zinc-blende HgTe, +1.6% [110] uniaxial strain | MACE-MPA-0 (machine-learned potential) | total energy per atom referenced to zero strain: 1.185 meV/atom | σ (uniaxial, tension positive): 0.645 GPa
La8Te (P-62m), +3% biaxial strain in the (11-20) plane | PET-OMat-S (machine-learned potential) | total energy per atom referenced to zero strain: 8.700 meV/atom | mean in-plane stress (negative in compression): 1.214 GPa
cubic PtTl₄ (Im3̄m, no. 229), at p = 2 GPa | LAK | cell volume per atom: 32 Å³/atom
In₃Al₂GaSe₄Te₂, sheet | PBEsol | ionisation energy: 5.5 eV
rock-salt ZrN | rSCAN | second-order elastic constant C44: 128.2 GPa | ν_VRH: 0.248 | longitudinal wave speed c_L in a polycrystal: 8.132 km s⁻¹ | polycrystalline transverse sound velocity: 4.710 km s⁻¹ | Debye temperature (elastic): 679.3 K [lab value: C44 = 138 GPa (rock salt), Poisson's ratio = 0.26, Debye temperature = 515 K (B1, calorimetric, computed per mole of metal atoms, not per mole of all atoms, low-temperature specific heat)]
Cu6GeGa (Pmm2), on the lattice of Cu6SnGa | PBEsol | electronic DOS in a window of about ±0.2 eV centered on the Fermi energy: 0.295 states/eV per atom
rhombohedral GeCrTe₃ (R3̄, no. 148), (0001) in-plane biaxial strain of +2%, no out-of-plane cell relaxation | SevenNet-l3i5+D3(BJ) (machine-learned potential) | total energy per atom referenced to zero strain: 7.280 meV/atom | mean in-plane stress (negative in compression): 2.051 GPa
rhombohedral NiFe (R3̄m, no. 166), +1% [112̄0] uniaxial strain | MACE-MPA-0 (machine-learned potential) | cell volume per atom: 11 Å³/atom [lab value: unstrained NiFe (P4/mmm): volume = 11.49 Å³/atom (diffraction)]
orthorhombic VNbO₄ (Cmmm, no. 65), -2% [100] uniaxial strain | PBEsol | electronic DOS in a window of about ±0.2 eV centered on the Fermi energy: 0.646 states/eV per atom | spin polarization P close to the Fermi level: 85.38 % | largest local magnetic moment (spin contribution): 1.521 Bohr magnetons | total energy per atom referenced to zero strain: 6.808 meV/atom | σ (uniaxial, tension positive): -8.722 GPa
tetragonal Hg₄ZnTe₅ (I4̄m2, no. 119), +1.5% (110) biaxial strain | PBE | unit-cell parameter a: 4.636 Å | unit-cell edge length c: 33.34 Å | density: 6.984 g/cm3 | average nearest-neighbour interatomic distance: 2.840 Å | shortest Zn–neighbor distance in the first coordination shell: 2.734 Å | distance from Zn to its farthest first-shell neighbor: 2.734 Å
hexagonal diamond Si (P6₃/mmc, no. 194), -1% (101̄0) biaxial strain | PBEsol (remark: without LO-TO splitting) | highest phonon wavenumber at q = 0 (without LO–TO splitting): 513 1/cm [lab value: unstrained Si (4-layer polytype, P63/mmc): highest zone-centre phonon = 516 cm⁻¹ (powder, Raman at room temperature)]
monoclinic RbOH (P2₁/m, no. 11) | B3LYP | calculated band-gap energy: 4.9 eV
IrMn (P4/mmm), -1.2% biaxial strain in the (001) plane | PBEsol | electronic DOS in a window of about ±0.4 eV centered on the Fermi energy: 0.991 states/eV per atom | largest local magnetic moment (spin contribution): 1.937 Bohr magnetons | total energy per atom referenced to zero strain: 5.368 meV/atom | mean in-plane stress (negative in compression): -5.340 GPa
rhombohedral AuCu₃ (R3̄m, no. 166) | PBEsol | formation energy per atom: 0.1 eV per atom [lab value: AuCu3 (Pm-3m): formation enthalpy = -29 kJ/mol (320 K)]
tetragonal YSi₂TaO₈ (I4̄m2, no. 119) | SevenNet-l3i5 (machine-learned potential) | B_0: 207 GPa
hexagonal WSi2 (P6222), +0.8% biaxial strain in the (0001) plane | PBE | cell volume per atom: 14 Å³/atom [lab value: unstrained WSi2 (I4/mmm): volume = 13.48 Å³/atom (diffraction)]